r²SCAN run on RbAgO (I4/mmm), -0.5% biaxial strain in the (100) plane finished: unit-cell edge length c = 5.772 Å, density = 4.777 g cm⁻³, mean nearest-neighbour distance = 2.309 Å, distance from oxygen to the closest atom in its first coordination shell = 2.051 Å, d_max from O to its first coordination shell = 2.051 Å, lattice strain Δd/d_0 of the (100) planes = 0.398 %; vs measured: unstrained RbAgO (I4/mmm): a = 10.025, c = 5.67 Å (diffraction)